Simulation summary

We ran HSE06 on Ca2BaF6 in C2/m, No. 12 and found that its electronic permittivity is 1.92, its refractive index is 1.39, its birefringence is 0.020, its reflectance below the gap is 0.026 and its electronic polarisability is 9.72 Å³ per formula unit.

We ran r2SCAN+U and HSE06 on kieserite-type FeSO4·H2O and found that its electronic permittivity is 2.62, its ionic permittivity is 4.21, its refractive index is 1.62, its birefringence is 0.077, its reflectance below the gap is 0.056 and its electronic polarisability is 7.71 Å³ per formula unit. In experiments on it, the refractive index is 1.624 (szomolnokite, at 589 nm, single tabulated value).

We ran HSE06 on KMnCO3F in P-6c2, No. 188 and found that its electronic permittivity is 2.40, its refractive index is 1.55, its birefringence is 0.116, its reflectance below the gap is 0.046 and its electronic polarisability is 7.28 Å³ per formula unit.

We ran HSE06 on TaPr3O7 in Cmcm, No. 63 and found that its electronic permittivity is 4.20, its refractive index is 2.05, its birefringence is 0.018, its reflectance below the gap is 0.118 and its electronic polarisability is 19.9 Å³ per formula unit.

When Ba2GeTe2Se2 in P2_1/m, No. 11 is calculated with r2SCAN and r2SCAN+rVV10, the electronic permittivity is 6.33, the ionic permittivity is 6.08, the refractive index is 2.52, the birefringence is 0.125, the reflectance below the gap is 0.186 and the electronic polarisability is 36.1 Å³ per formula unit.

When Pb2ZrTiO6 in Cm is calculated with HSE06, the electronic permittivity is 5.40, the refractive index is 2.32, the birefringence is 0.119, the reflectance below the gap is 0.159 and the electronic polarisability is 19.6 Å³ per formula unit. When PbZr0.5Ti0.5O3 (alloy, P4mm) is measured, the refractive index is 2.54 (film, ellipsometry at 633 nm). When PbZr0.5Ti0.5O3 (perovskite, P4mm) is measured, the electronic permittivity is 5.64 (film, spectroscopic ellipsometry).

We ran r2SCAN and HSE06 on melilite-type CuBa2Ge2O7 and found that its electronic permittivity is 3.10, its ionic permittivity is 6.45, its refractive index is 1.76, its birefringence is 0.045, its reflectance below the gap is 0.076 and its electronic polarisability is 19.3 Å³ per formula unit.

We ran HSE06 on MgNi2O4 in I41/amd and found that its electronic permittivity is 5.33, its refractive index is 2.31, its birefringence is 0.264, its reflectance below the gap is 0.157 and its electronic polarisability is 9.84 Å³ per formula unit.

When β-sodium titanium(III) diphosphate is calculated with HSE06, the electronic permittivity is 2.75, the refractive index is 1.66, the birefringence is 0.036, the reflectance below the gap is 0.061 and the electronic polarisability is 11.7 Å³ per formula unit.

We ran r2SCAN and r2SCAN+rVV10 on LaPb6O7Cl in C2/m, No. 12 and found that its electronic permittivity is 5.36, its ionic permittivity is 13.3, its refractive index is 2.31, its birefringence is 0.088, its reflectance below the gap is 0.157 and its electronic polarisability is 43.4 Å³ per formula unit.

We ran r2SCAN on TaMgLaSrO6 in Pc, No. 7 and found that its electronic permittivity is 4.17, its ionic permittivity is 20.3, its refractive index is 2.04, its birefringence is 0.025, its reflectance below the gap is 0.117 and its electronic polarisability is 15.6 Å³ per formula unit.

When MgCu2SiTeSe3 in Cm, No. 8 is calculated with r2SCAN, the electronic permittivity is 7.74, the ionic permittivity is 2.04, the refractive index is 2.78, the birefringence is 0.164, the reflectance below the gap is 0.222 and the electronic polarisability is 30.8 Å³ per formula unit.

When yttrium dioxycarbonate in Cmcm, No. 63 is calculated with r2SCAN, the electronic permittivity is 3.47, the ionic permittivity is 8.65, the refractive index is 1.86, the birefringence is 0.107, the reflectance below the gap is 0.091 and the electronic polarisability is 10.5 Å³ per formula unit.

We ran r2SCAN on Al8SbAs7 in F-43m, No. 216 and found that its electronic permittivity is 8.53, its ionic permittivity is 1.95, its refractive index is 2.92, its birefringence is 0.000, its reflectance below the gap is 0.240 and its electronic polarisability is 64.7 Å³ per formula unit.

We ran HSE06 on cubic double perovskite BiNaRb2F6 and found that its electronic permittivity is 2.19, its refractive index is 1.48, its birefringence is 0.000, its reflectance below the gap is 0.037 and its electronic polarisability is 12.3 Å³ per formula unit.

We ran r2SCAN+U and HSE06 on Cr4Ga2O9 in P-3c1, No. 165 and found that its electronic permittivity is 4.74, its ionic permittivity is 6.52, its refractive index is 2.18, its birefringence is 0.007, its reflectance below the gap is 0.137 and its electronic polarisability is 19.3 Å³ per formula unit.

We ran r2SCAN+U and HSE06 on CoCaBaO4 in P2_1/m, No. 11 (remark: has imaginary modes) and found that its electronic permittivity is 3.76, its refractive index is 1.94, its birefringence is 0.081, its reflectance below the gap is 0.102, its electronic polarisability is 12.7 Å³ per formula unit and its highest polar longitudinal frequency is 782 cm-1.

When Zn2SrF6 in C2/m, No. 12 is calculated with HSE06, the electronic permittivity is 2.07, the refractive index is 1.44, the birefringence is 0.018, the reflectance below the gap is 0.032 and the electronic polarisability is 8.28 Å³ per formula unit.

We ran r2SCAN on barium zinc oxide in Pnma, No. 62 and found that its electronic permittivity is 3.96, its ionic permittivity is 9.92, its refractive index is 1.99, its birefringence is 0.076, its reflectance below the gap is 0.109 and its electronic polarisability is 7.73 Å³ per formula unit.

When Rh4InLiO8 in F-43m, No. 216 is calculated with r2SCAN, the electronic permittivity is 7.26, the ionic permittivity is 3.65, the refractive index is 2.69, the birefringence is 0.000, the reflectance below the gap is 0.210 and the electronic polarisability is 26.1 Å³ per formula unit.

When Sr2CaMoO6 in Fm-3m is calculated with HSE06, the electronic permittivity is 4.05, the refractive index is 2.01, the birefringence is 0.000, the reflectance below the gap is 0.113 and the electronic polarisability is 16.9 Å³ per formula unit.

We ran HSE06 on manganese iron cyclotetraphosphate in C2/c, No. 15 and found that its electronic permittivity is 2.62, its refractive index is 1.62, its birefringence is 0.020, its reflectance below the gap is 0.056 and its electronic polarisability is 18.6 Å³ per formula unit.

When LaCaPTe in R3m, No. 160 is calculated with HSE06, the electronic permittivity is 8.01, the refractive index is 2.83, the birefringence is 0.125, the reflectance below the gap is 0.228 and the electronic polarisability is 19.9 Å³ per formula unit.

When Bi3ScSe6 in P21/m is calculated with r2SCAN and r2SCAN+rVV10, the electronic permittivity is 13.6, the ionic permittivity is 33.9, the refractive index is 3.68, the birefringence is 0.299, the reflectance below the gap is 0.328 and the electronic polarisability is 52.7 Å³ per formula unit.